First-principles data

Calculations on a neutral Ge antisite on the C site (Ge(C)) in Lu₅Ge₃C (space group P6₃/mcm) (36-atom cell) with r2SCAN+SOC yield an average DOS within approximately ±0.4 eV of the Fermi level of 0.397 states/eV per atom. Calculations on NaCl-type indium monotelluride with AM05 yield an average DOS within approximately ±0.4 eV of the Fermi level of 0.447 states/eV per atom. With optB88-vdW, we obtain for a neutral Nb monovacancy (V(Nb)) in calcium hafnium niobium nitride Ca₄HfNb₃N₈ (space group R-3m) (32-atom cell) an average DOS within approximately ±0.4 eV of the Fermi level of 0.215 states/eV per atom. Experiment gives UAsS (P4/nmm) an ordered moment of 1.24 μB (for U, 4 K, neutron powder diffraction). Calculations on UAsS (space group I4/mmm) with SOGGA yield an average DOS within approximately ±0.4 eV of the Fermi level of 1.693 states/eV per atom, a spin polarisation of the electronic states near the Fermi level of 67.61 % and a largest local magnetic moment (spin contribution) of 1.963 μ_B. With r2SCAN+rVV10+SOC, we obtain for a neutral W monovacancy (V(W)) in tungsten mononitride (space group Pm-3m) (48-atom cell) an average DOS within approximately ±0.4 eV of the Fermi level of 0.255 states/eV per atom. Calculations on a neutral H interstitial (Hᵢ) in BaPdSbO₆ (space group P312) (27-atom cell) with BLYP yield an average DOS within approximately ±0.4 eV of the Fermi level of 0.564 states/eV per atom. Calculations on a neutral Pt antisite on the Zn site (Pt(Zn)) in intermetallic RhPt₂Zn (space group I4/mmm) (32-atom cell) with PBEsol yield an average DOS within approximately ±0.4 eV of the Fermi level of 1.040 states/eV per atom, a net spin magnetic moment per cell of 0.000 μ_B and a largest local magnetic moment (spin contribution) of 0.000 μ_B. Calculations on LaYS2 (space group R-3m) with r2SCAN+SOC yield an average DOS within approximately ±0.4 eV of the Fermi level of 0.474 states/eV per atom. Calculations on a substitutional Ge impurity at the Si site (Ge(Si)) (next to 3 Fe) in zirconium iron silicide Zr₃FeSi₃ (space group C2/m) (1 in 18) with LDA yield an average DOS within approximately ±0.4 eV of the Fermi level of 0.549 states/eV per atom. Calculations on a neutral Ti vacancy in TiFePd4 (space group Cmmm) (36-atom cell) with r2SCAN (remark: doubtful) yield an average DOS within approximately ±0.4 eV of the Fermi level of 0.635 states/eV per atom, a spin polarisation of the electronic states near the Fermi level of -41.64 %, a net spin magnetic moment per cell of 18.76 μ_B and a largest local magnetic moment (spin contribution) of 3.291 μ_B. Calculations on a substitutional Mn impurity at the Bi site (Mn(Bi)) (site 2 of 2) in rhombohedral barium bismuthate (1 in 6) with PBEsol (remark: doubtful: the moment doesn't fit the electron count, so bands are partly filled on this k-mesh) yield an average DOS within approximately ±0.4 eV of the Fermi level of 0.133 states/eV per atom, a spin polarisation of the electronic states near the Fermi level of 14.90 %, a net spin magnetic moment per cell of 3.081 μ_B and a largest local magnetic moment (spin contribution) of 2.612 μ_B. With HISS, we obtain for a neutral Al vacancy (5-fold site) in La2CuGa4Al3 (space group P-4m2) (30-atom cell) (remark: doubtful: the average over energy may be far from the value at the Fermi level itself, and can even change the other way) an average DOS within approximately ±0.4 eV of the Fermi level of 0.230 states/eV per atom. Calculations on the lanthanum aluminum germanide La₂Al₂Ge (space group Cmcm) with SOGGA yield an average DOS within approximately ±0.4 eV of the Fermi level of 0.671 states/eV per atom. Calculations on Sc4SnBi (space group Imma) with r2SCAN yield an average DOS within approximately ±0.4 eV of the Fermi level of 0.764 states/eV per atom and a ΔE_mix vs. P4/nmm Sc₂Sn and P4/nmm Sc₂Bi of -11.53 meV atom⁻¹. Calculations on a substitutional Si impurity at the In site (Si(In)) (site 2 of 2) in intermetallic Ti₁₂AgIn₃ (space group P4/mmm) (1 in 6) with r2SCAN+SOC yield an average DOS within approximately ±0.4 eV of the Fermi level of 1.222 states/eV per atom. With r2SCAN, we obtain for a substitutional Au impurity at the Ir site (Au(Ir)) in intermetallic HfIrAl₂ (space group Cmcm) (1 in 8) an average DOS within approximately ±0.4 eV of the Fermi level of 0.354 states/eV per atom. Calculations on intermetallic Ta₅Mo₃ (space group C2/m) with BEEF-vdW yield an average DOS within approximately ±0.4 eV of the Fermi level of 0.815 states/eV per atom. With PBEsol, we obtain for a neutral N interstitial (Nᵢ) in barium magnesium gold silicide Ba₂MgAu₄Si₃ (space group P-4m2) (40-atom cell) an average DOS within approximately ±0.4 eV of the Fermi level of 0.387 states/eV per atom. Calculations on a neutral Co vacancy (site 1 of 2) in MoRu7Co2 (space group Cm) (30-atom cell) with optPBE-vdW yield an average DOS within approximately ±0.4 eV of the Fermi level of 1.089 states/eV per atom. With HSE06, we obtain for a substitutional Br impurity at the Te site (Br(Te)) in rock-salt gallium telluride (space group Fm-3m) (1 in 27) (remark: doubtful) an average DOS within approximately ±0.4 eV of the Fermi level of 0.414 states/eV per atom. Calculations on Ta substituting for V in CaPd3V4O12 (space group Im-3) (1 in 8) with HSE06 yield an average DOS within approximately ±0.4 eV of the Fermi level of 0.026 states/eV per atom, a spin polarisation of the electronic states near the Fermi level of 99.31 %, a net spin magnetic moment per cell of 8 μ_B and a largest local magnetic moment (spin contribution) of 1.484 μ_B. With WC, we obtain for intermetallic SrZn₂ (space group P6/mmm) an average DOS within approximately ±0.4 eV of the Fermi level of 0.681 states/eV per atom. With PBEsol, we obtain for a neutral Zn interstitial (Znᵢ) in intermetallic Ca₂Zn₃Ga₄Al (space group P-4m2) (30-atom cell) an average DOS within approximately ±0.4 eV of the Fermi level of 0.258 states/eV per atom. Calculations on intermetallic Ru₅Rh₇ (space group P2/m) with vdW-DF yield an average DOS within approximately ±0.4 eV of the Fermi level of 1.092 states/eV per atom.